Calculated properties

Tl₄SnS₄ (C2/m, #12) by r²SCAN+rVV10 → V/N 26 Å3/atom; vs expt.: Tl4SnS4 (P21/c): volume 28.52 Å³/atom (293 K, diffraction)
Ti3Ni4Bi4 (I-42m) by r2SCAN → V/N 20 Å3/atom